Simulation summary

Task: estimate the DFT (PBEsol) result for cubic Sc2RuPd intermetallic (space group Fm-3m).
Answer: average volume per atom 16 Å^3/atom

Task: estimate the r2SCAN meta-GGA result for trigonal Cu2Al3 intermetallic (space group P-3m1) (+1.6% uniaxial strain along [1-100]).
Answer: average volume per atom 15 Å^3/atom

When WO3 (P21/c) at ambient pressure is measured, the volume is 13.22 Å³/atom (diffraction).
Task: estimate the DFT-LDA result for WO3 (space group Pm-3m) (at 10 GPa).
Answer: average volume per atom 13 Å^3/atom

Task: estimate the EAM (force field) result for tetragonal AgPtCuAl5 intermetallic (space group P4mm) (remark: doubtful: it relaxed to a cell whose proportions differ from the given one's by over 8%).
Answer: average volume per atom 16 Å^3/atom

Task: estimate the HSE06 hybrid DFT result for SrCu2O2 (space group I41/amd) (+0.5% biaxial strain in the (110) plane).
Answer: average volume per atom 15 Å^3/atom

Task: estimate the rev-vdW-DF2 result for orthorhombic RuNiCu intermetallic (space group Imm2) (at 10 GPa).
Answer: average volume per atom 12 Å^3/atom

Q: What does EAM (force field) give for Co4Ni (space group Immm) (+0.8% biaxial strain in the (100) plane)?
A: The average volume per atom is 12 Å^3/atom.

Q: What does DFT (PBEsol) give for monoclinic lead yttrium niobium oxide (Pb2YNbO6) (space group C2/m)?
A: The average volume per atom is 14 Å^3/atom.

Task: estimate the DFT (PBEsol) result for Ti3TaTl2C2 (space group P3m1) (at 3 GPa).
Answer: average volume per atom 15 Å^3/atom

Q: What does DFT-LDA give for tetragonal Tl3SeO4F (space group I4/mcm)?
A: The average volume per atom is 17 Å^3/atom.

Q: What does PET-MAD-S 1.6 (machine-learned potential) give for tetragonal Ti8Fe6IrPt intermetallic (space group I4/mmm) (-1% biaxial strain in the (110) plane)?
A: The average volume per atom is 13 Å^3/atom.

Experimentally, Fe3Pt (Pm-3m) has a volume of 12.97 Å³/atom (diffraction).
Q: What does DFT (PBEsol) give for cubic Fe3Pt intermetallic (space group Pm-3n) (spins parallel)?
A: The average volume per atom is 13 Å^3/atom.

Q: What does DFT (PBEsol) give for monoclinic rubidium lanthanum bismuth selenide (Rb2LaBiSe4) (space group P2/m) (at 1 GPa)?
A: The average volume per atom is 31 Å^3/atom.

As measured, unstrained LaAlO3 (Pm-3m) has a volume of 11.11 Å³/atom (diffraction).
Task: estimate the DFT-LDA result for cubic LaAlO3 (space group Pm-3m) (-1% biaxial strain in the (001) plane).
Answer: average volume per atom 10 Å^3/atom

Task: estimate the r2SCAN meta-GGA result for rhombohedral indium gallium arsenide (In3GaAs4) (space group R-3m).
Answer: average volume per atom 22 Å^3/atom

Measurements on CsAgO (I4/mmm) find a volume of 26.96 Å³/atom (diffraction).
Q: What does DFT (PBEsol) give for tetragonal cesium silver oxide (CsAgO) (space group I4/mmm)?
A: The average volume per atom is 26 Å^3/atom.